Calculated properties

Sn3N4 (space group P31c) by r2SCAN (remark: doubtful) -> harmonic mean of the directional hole effective masses 1.506 m_e
ordered Zn₀.₅Hg₀.₅Se₀.₅Te₀.₅ (space group #25), under biaxial strain of -1% in the (100) plane by PBE (remark: without LO-TO splitting) -> highest Γ-point phonon frequency 177 cm^-1
scheelite calcium tungstate, under biaxial strain of -3% in the (001) plane by PBE -> conduction-band effective mass 3.34 m_e
hafnium vanadium platinum selenide HfVPtSe₆ (space group #156), under biaxial strain of +2% in the (112̄0) plane by PBE -> N(E) within ~0.2 eV of EF 0.311 states/eV per atom, spin polarisation near the Fermi level 64.70 %, maximum local spin moment 1.858 μ_B
iridium platinum nickel silicide IrPt₂NiSi₄ (space group #6), under biaxial strain of -0.75% in the (100) plane by PBE -> maximum distance from Si to its first-shell neighbors 2.787 angstrom, strain along the (100) plane normal 0.636 %
Si₃GeSn₂ (space group #44), under biaxial strain of +0.5% in the (001) plane by PBEsol -> maximum distance from Ge to its first-shell neighbors 2.612 angstrom, strain along the (001) plane normal -0.441 %
FeCo₂Ni intermetallic (space group #65), under biaxial strain of -1.5% in the (001) plane, other dimensions fixed by PBE -> mean nearest-neighbour (NN) spacing 2.460 angstrom, shortest bond length from Fe to its first coordination sphere 2.460 angstrom, maximum distance from Fe to its first-shell neighbors 2.488 angstrom
forsterite (magnesium orthosilicate), uniaxial [100] strain of +1.6% by rigid-ion Morse (force field) -> volume 10.7 Å3/atom [experiment: unstrained Mg2SiO4 (Pnma): volume 10.34 Å³/atom (296 K, diffraction)]
lithium titanium oxide LiTi₃O₄ (space group #65) by r2SCAN -> unit-cell parameter a 5.976 angstrom, lattice parameter b 8.235 angstrom, lattice constant c 2.955 angstrom, density 4.899 g/cc, mean nearest-neighbour (NN) spacing 2.032 angstrom, shortest bond length from O to its first coordination sphere 1.966 angstrom
Sb2Te3 (space group R-3m) by optB88-vdW -> GH 13.83 GPa, E_Hill 33.15 GPa, elastic stiffness constant C11 65.54 GPa, elastic stiffness constant C12 17.10 GPa, elastic stiffness constant C13 11.26 GPa, elastic stiffness constant C33 11.96 GPa [experiment: shear modulus 18 GPa (polycrystal, 300 K, resonant ultrasound), Young's modulus 45 GPa (polycrystal, 300 K, resonant ultrasound)]
tin platinum telluride SnPtTe₄ (space group #164) by PBE+D3(BJ) -> volume 27.1 Å3/atom
ferroelectric sodium nitrite by GW (G0W0 from PBE) -> calculated band gap 6.62 eV [experiment: optical gap 3.14 eV (293.15 K, optical absorption edge)]